First-principles data

We ran r2SCAN, with HSE06's ε∞ on spinel CdCr2Se4 in Fd-3m and found that its total (electronic + ionic) dielectric constant is 11.3. Measurements on it find a static permittivity of 10.27 (spinel, 79 K).

We ran LDA on cubic bismuth orthogermanate in I4̄3d, No. 220 and found that its total (electronic + ionic) dielectric constant is 16.2. In experiments on it, the static permittivity is 16 (cubic, single crystal, unclamped).

We ran HSE06+D3 on cubic double perovskite barium zinc tungstate and found that its total (electronic + ionic) dielectric constant is 28.1. Experimentally, it has a static permittivity of 29.1 (ceramic, at 6.8 GHz, sintered at 1330 C).

When trirutile cobalt(II) tantalate is calculated with r2SCAN+U, with HSE06's ε∞, the total (electronic + ionic) dielectric constant is 30.6. As measured, it has a static permittivity of 29 (ceramic, at microwave frequency).

When chrysoberyl (beryllium aluminium oxide) is calculated with PBEsol, the total (electronic + ionic) dielectric constant is 9.1. Experimentally, it has a static permittivity of 8.93 (chrysoberyl).

When triclinic disilver dimolybdate is calculated with r2SCAN+D4, the total (electronic + ionic) dielectric constant is 16.0. Measurements on Ag2Mo2O7 (P-1) find a static permittivity of 13.3 (ceramic, microwave frequency, sintered at 460 °C).

We ran HSEsol on perovskite barium metastannate and found that its total (electronic + ionic) dielectric constant is 18.4. Experimentally, BaSnO3 (Pm-3m) has a static permittivity of 18 (perovskite, 298 K).

We ran r2SCAN+rVV10 on barite-type perchlorate of potash and found that its total (electronic + ionic) dielectric constant is 5.3. In the lab, it shows a static permittivity of 5.9 (295 K, dielectric measurement at 2 MHz).